compound  symmetry  system  experiment  functional  result
Pt3Cd3Ga2  Pmm2  at 4 GPa  -  GGA-PBEsol  change in volume -3.646 %
Na2IrO3  C2/m  -  -  GGA-PBEsol  net moment 0.16 μB per atom
cesium hexachlororhenate (Cs2ReCl6)  Fm-3m  -  -  r²SCAN  hole mass (harmonic mean over directions) 2.669 m_e; largest spin moment on one atom 2.464 μB
CoCuIn  P3m1  +1% equibiaxial strain in (0001)  -  RPBE  density of states within about 0.2 eV of the Fermi level 0.744 states/eV per atom
pyrite-type PtSb2  Pa-3  -  -  optB88-vdW  density of states within about 0.4 eV of the Fermi level 0.223 states/eV per atom
Y2ScInN4  I-4m2  +3% biaxial strain in the (001) plane  -  GGA-PBE  volume 14.1 Å³ per atom
PdPt3SiGe3  Pm  -  -  GGA-PBEsol  density of states within about 0.2 eV of the Fermi level 0.246 states/eV per atom
monoclinic aluminium niobate  C2/m  -1.5% equibiaxial strain in (001)  AlNbO4 (C2/m): a = 12.156, b = 3.735, c = 6.489 Å (X-ray powder diffraction, on the paper's own axes)  GGA-PBE  lattice constant a 12.07 Å; lattice constant b 3.736 Å; lattice constant c 6.595 Å; density 4.308 g/cm³; mean distance to the nearest neighbour 1.855 Å; shortest distance from Al to its first shell of neighbours 1.837 Å
Ge2SiN4  Pm  +1% equibiaxial strain in (001)  -  GGA-PBEsol  computed smallest direct gap 2.756 eV
ZrSiC2  R3m  -  -  r²SCAN  energy of formation -0.10 eV per atom
Lu3Mn3Ga2Si  P-6  non-spin-polarized  -  PW91  computed band gap 0.00 eV
ferroelectric lithium tantalate  R3c  (0001) biaxial strain, ε∥ = +2.25%, ε⊥ = 0  -  PET-MAD-S 1.6+D3(BJ) (machine-learned potential)  lowest optical phonon at the zone centre (negative if imaginary) 136.3 cm⁻¹
NbZr2O6  Immm  -  -  GGA-PBE  density 6.274 g/cm³; mean distance to the nearest neighbour 2.185 Å; lattice constant a 3.596 Å; lattice constant b 5.062 Å; lattice constant c 10.80 Å; mean distance from the Nb site to its 8 nearest neighbours 2.179 Å
Y2CrMnO6  P-6m2  +1.2% equibiaxial strain in (10-10)  -  MACE-MPA-0 (machine-learned potential)  energy relative to the unstrained cell 2.437 meV/atom; mean in-plane stress, positive in tension 2.469 GPa
LaYAu2Bi4  P4mm  -  -  PET-OMat-S (machine-learned potential)  energy of formation -0.57 eV per atom
BaCaTi2O6  Fm-3m  -  -  MACE-MPA-0 (machine-learned potential)  volume 12.5 Å³ per atom